{"compound": "ordered GeSe0.5Te0.5", "space_group": "Pmc21", "system": "atomically thin sheet, 1 monolayer", "method": "TASK", "calculated direct band gap [eV]": 1.349}
{"compound": "Sn2HgS3", "space_group": "I4/mmm", "system": "(100) surface, 7.9 Å film", "method": "hybrid DFT (HSE06)", "calculated direct band gap [eV]": 1.926}
{"compound": "Ca2SnS4", "space_group": "Pbam", "system": "(100) surface, 17.6 Å film", "method": "DFT (r2SCAN)", "calculated direct band gap [eV]": 1.110}
{"compound": "Ga6PAs5", "space_group": "Cm", "method": "HSE06@PBE", "calculated direct band gap [eV]": 1.448}
{"compound": "LaK3F6", "space_group": "C2/m", "method": "DFT (PBEsol)", "calculated direct band gap [eV]": 6.093}
{"compound": "SnPb2S2Te", "space_group": "P-3m1", "system": "(11-20) face, t_film = 8.5 Å", "method": "HSEsol", "calculated direct band gap [eV]": 1.742}
{"compound": "CsBC2F8", "space_group": "P21/m", "system": "(010) surface, 3.8 Å film", "method": "hybrid DFT (HSE06)", "calculated direct band gap [eV]": 7.232}
{"compound": "GeSi2O6", "space_group": "C2/c", "method": "HISS", "calculated direct band gap [eV]": 7.863}
{"compound": "Bi3Au3Ba", "space_group": "P63/m", "system": "(0001) face, t_film = 7.2 Å", "method": "HSEsol+SOC", "remark": "doubtful: the gap is so narrow that the bands may be crossed or inverted", "calculated direct band gap [eV]": 0.436}
{"compound": "SnSr2I6", "space_group": "C2/m", "system": "atomically thin sheet, 1 monolayer", "method": "HLE17", "calculated direct band gap [eV]": 3.317}
{"compound": "VAlO4", "space_group": "C2/m", "system": "(001) face, t_film = 18.1 Å", "method": "hybrid DFT (HSE06)", "calculated direct band gap [eV]": 3.629}
{"compound": "LiO", "space_group": "Pnma", "system": "(010) face, t_film = 9.8 Å", "method": "HSE12s", "calculated direct band gap [eV]": 4.686, "expt.": "bulk LiO (P63/mmc): optical gap 3.0 eV (powder, 295 K, UV/Vis diffuse reflectance)"}